Calculated properties

| formula | symmetry | case | method | remark | result | measured |
|---|---|---|---|---|---|---|
| ScInO3 | R32 | +1% biaxial strain in the (0001) plane | SevenNet-0 (machine-learned potential) | - | volume per atom 12.8 Å³/atom | - |
| YScV₂Si₄S₄ | I4mm | +2.4% equibiaxial strain in (001) | DFT (PBEsol) | - | density of states within about 0.4 eV of the Fermi energy 0.473 states/eV per atom; ΔE vs. the undeformed cell 14.12 meV/atom; average in-plane stress (tensile positive) 5.958 GPa | - |
| MgZnSe₂ | P3m1 | - | DFT-LDA | - | formation energy per atom -0.90 eV/atom | - |
| TaNbNi2Si4 | Pmmm | at 2.5 GPa | PET-OMat-S (machine-learned potential) | - | volume per atom 13.7 Å³/atom | - |
| In₄Ga₃N₃Sb₄ | Cm | at 1.5 GPa | DFT-LDA | - | density of states within about 0.4 eV of the Fermi energy 0.148 states/eV per atom | - |
| HfWO₄ | Pc | - | MS2 | - | density of states within about 0.4 eV of the Fermi energy 0.329 states/eV per atom | - |
| NiCdO4 | Amm2 | at 10 GPa | PBE+D3(BJ) | - | maximum first-shell bond length around oxygen 2.476 Å; volume change -6.224 % | - |
| Sr2HfTiO6 | Amm2 | -3% biaxial strain in the (001) plane, other dimensions held | revPBE | doubtful | hole effective mass mh* harmonically averaged over directions 1.278 mₑ | - |
| Ti₅C₂N₃ | I4/mmm | - | DFT-LDA | doubtful: it includes the strain energy of another functional's geometry | formation energy per atom -1.74 eV/atom | - |
| CdSnO3 | Pnma | - | DFT (PBEsol) | - | volume per atom 12.2 Å³/atom | - |
| Bi₅Sb₃Se₁₂ | Pm | - | GFN1-xTB (tight binding) | - | volume per atom 24.4 Å³/atom | - |
| TlGaTe₂ (thallium gallium telluride) | I4/mcm | -4.5% [001] uniaxial strain | DFT-LDA | without LO-TO splitting | top zone-centre optical mode 234 cm⁻¹ | - |
| LaLuF₆ | P2/m | - | DFT (PBEsol) | - | shear modulus (VRH average) 33.78 GPa; VRH-averaged elastic modulus E 88.29 GPa; Voigt-Reuss-Hill Poisson ratio ν_VRH 0.307; polycrystalline P-wave velocity 4.612 km s⁻¹; isotropic aggregate VS 2.434 km s⁻¹; Debye temperature ΘD from the average sound velocity 324.4 K | - |
| B2 YRh | Pm-3m | at 2 GPa | revPBE | doubtful | density of states within about 0.2 eV of the Fermi energy 0.535 states/eV per atom; average electron speed at the Fermi level 4.889 10⁵ m/s | - |
| pyrochlore Y₂Mn₂O₇ | - | treated as non-magnetic | DFT (PBEsol) | - | volume per atom 10.7 Å³/atom | Y2Mn2O7 (Fd-3m): volume = 11.06 Å³/atom (298 K, diffraction) |
| NiPd | R-3m | - | WC | - | total magnetic moment per atom 0.52 μ_B/atom | - |